formula & symmetry & functional & remark & formation energy [eV per atom] & experiment \\
\hline
Ge$_3$As$_4$ & P-43m, No. 215 & PET-OMat-S (machine-learned potential) & - & 0.01 & - \\
Li$_2$AcBSe$_2$S$_2$ & Fmm2, No. 42 & r2SCAN & - & -1.45 & - \\
Ti$_2$TaCu$_3$ & Pmmm, No. 47 & PBEsol & - & 0.00 & - \\
BaGe$_2$Te$_3$ & P-3m1, No. 164 & PET-OMAD-S (machine-learned potential) & - & -0.55 & - \\
RhPdZnGe & P4mm, No. 99 & LDA & - & -0.44 & - \\
roquesite (copper indium disulfide) & - & BEEF-vdW & - & -0.54 & formation enthalpy -222 kJ/mol (give or take 0.034, from 902 to 1,110 K, by Knudsen-cell mass spectrometry) \\
MoCuAl & Imma, No. 74 & BEEF-vdW & - & -0.16 & - \\
LuSc$_3$In$_4$ & I4/mmm, No. 139 & HSE06 & - & -0.49 & - \\
BaZrN2O8 & P-3m1 & r2SCAN & - & -1.37 & - \\
Ba2SeS2 & C2/m & r2SCAN & - & -1.91 & - \\
Ge$_2$Te$_5$ & C2/m, No. 12 & HSE06 & doubtful: it includes the strain energy of another functional's geometry & 0.01 & - \\
ordered AgAlS$_{0.5}$Te$_{1.5}$ & C2, No. 5 & LDA & doubtful: it includes the strain energy of another functional's geometry & -0.39 & - \\
AgIn & Pmma & PBEsol & - & -0.01 & - \\
sulfurous anhydride (SO$_2$) & Ima2, No. 46 & N12 & doubtful: it relaxed to a cell whose proportions differ from the given one's by over 8% & -1.09 & - \\
TaNb$_2$N$_3$ & R32, No. 155 & PET-OMAD-S (machine-learned potential) & - & -1.36 & - \\
Na2PdH6 & Fm-3m & r2SCAN+SOC & doubtful: it includes the strain energy of another functional's geometry & -0.25 & - \\